r²SCAN gives CuCr2N3 in R-3m a maximum on-site magnetic moment of 1.94 μB, a net magnetization of 0.78 T, a magnitude of the spin polarisation P at the Fermi energy of 100 % and an energetic preference for ferromagnetism over the lowest-lying alternative ordering of 30 meV per magnetic atom.

the study of doping limits (r2SCAN, against HSE06's band edges) predicts that MgTe in F4̄3m has a p-type doping limit above the VBM of 0.26 eV and an EC − EF at the n-type doping limit of -0.12 eV.

r2SCAN+rVV10 gives ZnNiIn₄Al₄F₃₀ in P1̄ a rigidity modulus of 39 GPa and a Young's modulus E of 90 GPa.

r²SCAN gives the (131) surface of Zr₃Re₂OsSi₂B in Amm2 a γ_surf of 2.6 J m⁻².

r²SCAN gives Bi₄Ti₉O₁₈ in P1̄ a ρ of 5.12 g/cm3, an E_coh of 6.12 eV atom⁻¹ and a DOS at the Fermi level of 0.198 per eV per atom.

r2SCAN+rVV10 predicts that CsSc3Zr4N8 in R-3m has a bulk modulus B of 185 GPa.

the study of a defect (r2SCAN+rVV10, against HSE06's band edges) gives an interstitial H atom in ZnB₃N₃Te in P3̄ a defect formation energy at mid-gap under the most favorable growth conditions of 1.63 eV.

r2SCAN+D4 gives the (001) surface of La₆(OH)As₅F in P2/m a workfunction of 1.6 eV.

r²SCAN predicts that Zn₂AuAlS₄ in C2 has a cell volume per atom of 20 Å3/atom.

r2SCAN+D4 predicts that claudetite (As2O3) in P21/c has a cell volume per atom of 16 Å3/atom. When it is measured, the volume is 15.30 Å³/atom (diffraction).

HSE gives Pr2AlO3N in I4mm (remark: 4f levels left out) a calculated smallest direct gap of 1.98 eV.

r²SCAN gives LaAu₃O₆ in P2₁/m a bulk modulus B of 90 GPa.

r²SCAN predicts that the (10-10) surface of Ca4ThGe3 in P-31m has a γ_surf of 0.9 J m⁻².

r²SCAN predicts that Zr4C3O2 in R-3m has a ΔHf of -1.8 eV atom⁻¹.

r2SCAN+rVV10 predicts that the (0001) surface of Li₂VF₆ in R3̄ has an E_vac − E_VBM (semilocal DFT) of 7.48 eV and an electron affinity χ from a semilocal functional of 6.60 eV.

r²SCAN gives Al in P3̄m1 a ΔHf of 0.1 eV atom⁻¹.

r2SCAN+rVV10 predicts that the (120) surface of HoErReB6 in Pbam has a γ_surf of 3.1 J m⁻².

HSEsol gives LaTaO₄ in C2/c an ε∞ of 4.15, a min ω_opt(Γ) of 106 cm⁻¹ and a top of the phonon spectrum at Γ with the LO–TO correction applied of 842 cm⁻¹. Experimentally, LaTaO4 (monoclinic P21/c) has an electronic permittivity of 4.63 (ceramic, 300 K, infrared reflectivity fit).

r²SCAN gives Ti₃Si in P6₃/mmc a ΔHf of -0.5 eV atom⁻¹.

r2SCAN+rVV10 gives orthorhombic antiperovskite Ca₃AsN a bulk modulus B of 67 GPa.

r2SCAN+rVV10 gives the (001) surface of β-Sr2SiO4 in P21/c (remark: about 1.3 eV more on a face of like energy) an E_vac − E_VBM (semilocal DFT) of 4.51 eV and an electron affinity χ from a semilocal functional of -0.92 eV.

r²SCAN gives the (110) surface of Fe₃GaB₄ in Pmmm a γ_surf of 1.5 J m⁻².

G₀W₀@r2SCAN gives RbBa₂PBr₂ in P6₃/mmc a calculated QP gap at the G0W0 level of 2.63 eV.

r²SCAN gives Mg3Pd in P63/mmc a ρ of 3.84 g/cm3, an energy above the convex hull of competing phases of 26 meV per atom, an E_coh of 2.70 eV atom⁻¹ and a DOS at the Fermi level of 0.46 per eV per atom.

r2SCAN+rVV10 predicts that In2Se3 in Cmc21 has a weighted surface energy of the Wulff shape of 0.29 J m⁻², a dominant facet family's share of the equilibrium crystal shape (ECS) area of 66 % and a Wulff shape flatness of 3.2.

r²SCAN gives the (010) surface of Ti3Ni2Si3 in Cmcm (no spin) a γ_surf of 2.0 J m⁻².

r2SCAN+rVV10 gives Rb₃SbTe₄ in I4̄3m a net magnetization of 0.0 μB per atom.

r2SCAN+D4 gives LiB₂₆N₂₆ in R3̄ a cell volume per atom of 9 Å3/atom.

HSE predicts that PdZnAl₄As₄ in I4̄ has a calculated smallest direct gap of 1.48 eV.

the study of a defect (r2SCAN, along one configuration coordinate) predicts that a Si atom occupying a P lattice site in Be₂Ge₂AsP₃ in C2 has a Huang–Rhys parameter S of the defect center of 1.8 and a width of the acceptor-related luminescence band at room temperature of 0.20 eV.

r²SCAN predicts that Pr₃Ni₃Sb₄ in I4̄3d has a rigidity modulus of 35 GPa and a Young's modulus E of 91 GPa.

r²SCAN gives Co₂GaN₃ in Imm2 a maximum on-site magnetic moment of 1.56 μB, a net magnetization of 0.00 T, a magnitude of the spin polarisation P at the Fermi energy of 0.00 % and an energetic preference for ferromagnetism over the lowest-lying alternative ordering of -158 meV per magnetic atom.